DFT results

Crystal & Space group & Case & Functional & Volume [Å³ per atom] & experiment \\
\hline
SrI$_2$ & R-3m & - & rVV10 & 45.1 & SrI2 (Pbca): volume = 41.45 Å³/atom (diffraction) \\
Mo2SiGe & Cmmm & - & DFT (r2SCAN) & 14.9 & - \\
CsKAuP & P21/m & at 2 GPa & r²SCAN+D4 & 29.0 & - \\
La$_6$MoO$_{12}$ & R-3 & -0.75% (10-10) biaxial strain & MACE-MPA-0 (machine-learned potential) & 16.1 & - \\
Ag4InSn3Sb4 & Pm & - & hybrid DFT (HSE06) & 24.4 & - \\
KLi$_2$F$_3$ & Immm & - & SevenNet-l3i5 (machine-learned potential) & 12.2 & - \\
MgZrIrIn & F-43m & -3% uniaxial strain along [110] & DFT-PBEsol & 17.5 & - \\
GeGaAsS & P3m1 & - & PET-OMAD-S+D3(BJ) (machine-learned potential) & 21.1 & - \\